First-principles data

MnCo3 [Pm-3m, cubic], constrained to the MnZn3 lattice by DFT-PBEsol -> density of states within about 0.2 eV of the Fermi energy 1.702 states/eV per atom, ⟨v_F⟩ 2.162 10⁵ m/s, spin polarization near E_F -59.00 %, highest spin moment of any atom 3.283 Bohr magnetons; vs experiment: unstrained Co0.75Mn0.25 (alloy, Fm-3m): ordered moment 0.6 μB (for Co, average moment)
Zn2SiO4 [I-42d], +0.75% biaxial strain in the (001) plane by HSE06@PBE -> calculated E_g (direct) 4.731 eV; vs experiment: unstrained Zn2SiO4 (willemite, R-3): band gap 5.4 eV
WSe2, sheet by DFT-PBE -> ionization energy 5.1 eV
KBr2Cl [P4/mmm, tetragonal] by PET-MAD-S 1.6 (machine-learned potential) -> elastic stiffness c11 20.14 GPa, elastic stiffness c12 10.16 GPa, elastic stiffness c13 0.87 GPa, elastic stiffness c33 54.28 GPa, elastic stiffness c44 -2.00 GPa
MnCoNi6 [P4/mmm, tetragonal], +0.8% (001) biaxial strain by DFT-PBEsol -> total density of states (TDOS) at E_F 1.096 states/eV per atom, spin polarization near E_F -65.30 %, highest spin moment of any atom 3.189 Bohr magnetons, E(ε) − E(0) 0.995 meV per atom, mean in-plane normal stress in the tension-positive convention 2.253 GPa
Pb2HfTiO6 [R3m, rhombohedral] by HSE03 -> calculated E_g (direct) 4.003 eV
NbCo2Al [P4/mmm, tetragonal] by DFT-PBE -> density of states within about 0.2 eV of the Fermi energy 0.753 states/eV per atom, ⟨v_F⟩ 3.707 10⁵ m/s, G_H 91.43 GPa, VRH Young's modulus 236.9 GPa, elastic stiffness c11 301.6 GPa, elastic stiffness c12 131.0 GPa
CdZrO3 [R3c, rhombohedral], +3% strain along [1-100], no Poisson relaxation by HSE06@PBE -> calculated E_g (direct) 3.946 eV
LiPtIn2 [Fm-3m, cubic] by vdW-DF-cx -> elastic stiffness c44 55.89 GPa, ν_H 0.347, aggregate compressional wave velocity V_P 3.553 km s⁻¹, shear sound speed (polycrystalline) 1.718 km s⁻¹, Debye characteristic temperature from elastic data 219.8 K
alpha-Li2O by DFT-PBEsol -> calculated E_g (direct) 5.330 eV
α-MoO3 [Pnma] by HSE06@PBE -> calculated E_g (direct) 4.269 eV; vs experiment: MoO3 (orthorhombic alpha-MoO3, Pnma): smallest direct gap 3.2 eV (nanostructure, diffuse reflectance spectroscopy)
rock-salt ScN by DFT-PBE -> lattice constant a 4.518 angstrom, density ρ 4.246 g/cm³, ⟨d_NN⟩ 2.259 angstrom; vs experiment: a = 4.509 Å (diffraction), density 4.21 g/cm³ (cubic, theoretical (fully dense) density)
ordered In0.5Al0.5As [P3m1, trigonal] by DFT-PBEsol -> G_H 31.20 GPa, VRH Young's modulus 80.36 GPa, elastic stiffness c11 107.9 GPa, elastic stiffness c12 45.30 GPa, elastic stiffness c13 33.29 GPa
C15 ThRu2 by r²SCAN+rVV10 -> ΔE_f -0.3 eV per atom; vs experiment: formation enthalpy -86.69 kJ/mol (high-temperature direct synthesis calorimetry)
Mn2SSe [C222] by DFT-PBE -> ΔE_f -0.6 eV per atom
Ga5AlN5Sb [P3m1, trigonal] by vdW-DF (remark: doubtful: it includes the strain energy of another functional's geometry) -> ΔE_f -0.5 eV per atom